trigonal Sn3S5Se [P3m1, #156] by PBE+D3(BJ) => volume 22.9 Å³ per atom
Li2PtO2 [Immm] by DFT-PBEsol => volume 10.4 Å³ per atom
VMoSi2 [Pmmm] by PET-MAD-S 1.6 (machine-learned potential) => volume 13.4 Å³ per atom
orthorhombic ZrTaCu2 [Pmma, #51] by DFT-PBE => volume 16.4 Å³ per atom
tetragonal SrCaZr2O6 [I-42m, #121], +2% uniaxial strain parallel to [001] by DFT-PBEsol => volume 13.5 Å³ per atom
NaSr2OsS6 [Fm-3m], at 3 GPa by DFT-PBE => volume 22.2 Å³ per atom
rhombohedral LuAl3O6 [R3, #146] by DFT-PBEsol => volume 9.5 Å³ per atom
Pt, pressurized to 4.5 GPa by DFT-PBEsol => volume 14.8 Å³ per atom [measured: Pt (Fm-3m) at ambient pressure: volume 15.08 Å³/atom (diffraction)]
B2NP [R3m] by DFT-r2SCAN => volume 8.8 Å³ per atom
hexagonal HCdOCl [P63mc, #186] by DFT (LDA) => volume 14.2 Å³ per atom [measured: volume 14.87 Å³/atom (diffraction)]
cubic CsGeI3 [Pm-3m, #221] by DFT-r2SCAN => volume 41.7 Å³ per atom [measured: CsGeI3 (R3m): volume 42.79 Å³/atom (293 K, diffraction)]
rhombohedral HfFeNO [R3m, #160] by DFT-PBEsol => volume 10.8 Å³ per atom